Compound; Space group; Case; Theory; Remark; Result; lab value
In2GaTeSe2; Cm; -; DFT (LDA); -; calculated bandgap energy 0.35 eV; -
ScY5Zn6; Immm; -; DFT-HSE06; -; electronic density of states near the Fermi level (within about 0.4 eV) 0.638 states/eV per atom; -
B3N; Cmmm; -; LAK; -; electronic density of states near the Fermi level (within about 0.2 eV) 0.119 states/eV per atom; -
CCl2F2; Fdd2; at 1 GPa; SevenNet-l3i5+D3(BJ) (machine-learned potential); doubtful: it relaxed to a cell whose proportions differ from the given one's by over 8%; cell volume per atom 18.3 Å³/atom; -
CSi; P3m1; uniaxial strain ε = +1% along [1-100]; GFN1-xTB (tight binding); -; calculated bandgap energy 2.20 eV; unstrained CSi (phase not stated): band gap = 2.3 eV (298 K, one of two polymorphs)
Ge7S5Se2; R-3m; -; DFT-HSE06; doubtful: it includes the strain energy of another functional's geometry; ΔEf -0.11 eV/atom; -
ilmenite-type O3SnZn; -; uniaxial strain ε = -2% along [0001]; TASK; -; calculated minimum direct band gap 3.253 eV; unstrained O3SnZn (R-3): optical gap = 3.7 eV (at an unstated temperature, by optical absorption)
Co2GePdSi2; P4/mmm; 3 GPa; PBEsol+DMFT; -; "largest long-lived d-shell local moment in the paramagnetic state 0.295 μ_B; largest instantaneous d-shell magnetic moment 1.339 μ_B; quasiparticle mass enhancement 1.509"; -
Al4NiRhRu2; P4mm; -; DFT-r2SCAN; -; cell volume per atom 12.9 Å³/atom; -
C4H6N2O4; P-1; -; r²SCAN+D3(BJ); doubtful; hole conductivity effective mass (directional harmonic mean) 3.353 m_0; -
Cd5Hg2S7; R3m; -; PET-OMat-S (machine-learned potential); -; "polycrystalline shear modulus in the Voigt-Reuss-Hill approximation 17.63 GPa; VRH Young's modulus 47.54 GPa; second-order elastic constant C11 81.54 GPa; second-order elastic constant C12 40.27 GPa; second-order elastic constant C13 34.93 GPa; second-order elastic constant C33 86.27 GPa"; -
AuBrI3Sc; P1; -; r²SCAN+rVV10; -; calculated bandgap energy 2.28 eV; -
In3Ni4Sn3; P2/c; -; DFT-HSE06; -; calculated bandgap energy 0.00 eV; -
C26H17F2NO4; P-1; 4 GPa; r²SCAN+D3(BJ); -; cell volume per atom 8.1 Å³/atom; C26H17F2NO4 (P-1) at ambient pressure: volume = 10.11 Å³/atom (173 K, diffraction)
ordered ZrPtSe2.5Te1.5; P3m1; ε_biax = -2.4% in the (0001) plane; r²SCAN+D3(BJ); -; strain perpendicular to the (0001) plane 2.537 %; -
AgPt5; P4/mmm; ε_biax = +1.6% in the (100) plane; DFT-r2SCAN; -; "c-axis length 12.28 Å; density ρ 18.91 g/cm^3; average nearest-neighbor distance ⟨dNN⟩ 2.741 Å; shortest Pt nearest-neighbour distance 2.741 Å; maximum first-shell Pt–neighbour separation r_max 2.922 Å; strain perpendicular to the (100) plane -1.414 %"; -
Ta3SnSi; Cmmm; -; DFT-HSE06; doubtful; electronic density of states near the Fermi level (within about 0.2 eV) 0.372 states/eV per atom; -
Ga2InN5Y2; I4mm; -; MACE-MPA-0 (machine-learned potential); -; cell volume per atom 12.9 Å³/atom; -
Ag5AlZn4; P4/mmm; -; optB88-vdW; -; electronic density of states near the Fermi level (within about 0.2 eV) 0.240 states/eV per atom; -
FePd2Co2Pt4; Cm; on the lattice of FeCu2Co2Pt4; DFT-r2SCAN; -; "electronic density of states near the Fermi level (within about 0.2 eV) 0.618 states/eV per atom; spin polarization near the Fermi level -32.44 %; largest local magnetic moment (spin contribution) 3.304 μ_B"; -
ordered Mg0.6Zn0.4S0.2Te0.8; R3m; -; PET-OMAD-S (machine-learned potential); -; "second-order elastic constant C44 11.75 GPa; Poisson's ratio (Voigt–Reuss–Hill average) 0.348; polycrystalline longitudinal sound velocity 3.743 km s⁻¹; shear sound speed (polycrystalline) 1.808 km s⁻¹; Debye temperature (elastic) 196.9 K"; -
ordered Cd0.2Zn0.8S0.4Se0.6; R3m; ε_biax = -1.2% in the (0001) plane; PET-OMat-S (machine-learned potential); -; "E_strain 2.437 meV per atom; avg. in-plane stress (+ = tension) -1.417 GPa"; -
Ni2GeSi; P21; -; LAK; -; electronic density of states near the Fermi level (within about 0.2 eV) 0.344 states/eV per atom; -
cubic PSn; -; -; DFT-PBEsol; -; calculated bandgap energy 0.00 eV; -
AsB3In2N4; Imm2; under biaxial strain of +4.5% in the (001) plane, other dimensions fixed; rev-vdW-DF2; doubtful: the k-mesh, or the interpolation on it, may be too coarse; electronic density of states near the Fermi level (within about 0.2 eV) 0.249 states/eV per atom; -
Al2Cl2SSe; Pm; uniaxial strain ε = +1.2% along [010]; MN12-SX; -; "strong-absorption onset (α = 10 μm⁻¹) 5.586 eV; power reflection coefficient at 589 nm 10.97 %; optical constant n at 589 nm 1.990; imaginary refractive index (589 nm) 0.000; optical constant n at 193 nm 2.935; imaginary refractive index (193 nm) 0.527"; -
Cd2Pb3Sn3S8; Pmm2; +1.5% uniaxial strain along [100]; DFT-PBEsol; -; "E_strain 0.994 meV per atom; stress along the uniaxial loading direction (positive for tension) 0.985 GPa"; -
Cd4NbO9Ta; P3c1; -; DFT-r2SCAN; -; hole conductivity effective mass (directional harmonic mean) 1.967 m_0; -
F3V; Pm-3m; -; DFT-PBEsol; -; compression modulus 120 GPa; -
CHN; I4mm; at 2 GPa; rMGGAC; -; median optical excitation energy 10.04 eV; -
NbMn4Co; F-43m; -; DFT-r2SCAN; doubtful; "polycrystalline shear modulus in the Voigt-Reuss-Hill approximation 79.72 GPa; VRH Young's modulus 206.5 GPa; second-order elastic constant C11 281.8 GPa; second-order elastic constant C12 111.1 GPa; second-order elastic constant C44 76.15 GPa; Poisson's ratio (Voigt–Reuss–Hill average) 0.295"; -
Al4Co2IrNi; R-3m; -; MS-B86bl; -; magnetization M 0.22 μ_B/atom; -